First-principles data

| Formula | Symmetry | System | Method | Remark | Result | observed |
|---|---|---|---|---|---|---|
| ordered Ge₁.₅Si₁.₅N₄ | C2, No. 5 | - | PBE+D3(BJ) | doubtful | directionally averaged hole effective mass (harmonic mean) 1.373 m_e | - |
| TaWS4 | - | sheet, -0.75% uniaxial strain in its plane, at right angles to a shortest lattice vector | MACE-MPA-0 (machine-learned potential) | - | lowest optical-branch frequency at the BZ center (negative for an imaginary mode) 76.50 cm^-1 | - |
| InGaAlAs₃ | Imm2, No. 44 | cell parameters taken from InGaAlP₃ | DFT (PBEsol) | - | mean distance to the closest neighbouring atom 2.397 Å; average nearest-neighbor distance at the 4-coordinate As site 2.424 Å | - |
| La₂Ag₃Pd₃Al₄ | Amm2, No. 38 | biaxially strained by -2.4% in the (100) plane, cell otherwise fixed | DFT (PBE) | - | density of electronic states g(E) within roughly 0.4 eV on either side of the Fermi level 0.511 states/eV per atom; E_strain 15.67 meV per atom; average in-plane stress (tensile positive) -5.654 GPa | - |
| cadmium selenide | - | two-dimensional crystal | HSE03 | - | E_vac − E_VBM 5.40 eV | - |
| perovskite-type RbNbO3 | Amm2 | - | DFT (PBE) | - | volume per atom 14.6 Å³/atom | volume 13.63 Å³/atom (300 K, diffraction) |
| Mg₂ScVO₆ | Cc, No. 9 | - | PBEsol0 | - | theoretical minimum direct band gap 4.397 eV | - |
| Sr₂MnVO₆ | P4/mmm, No. 123 | - | DFT (PBEsol) | - | volume per atom 11.0 Å³/atom | - |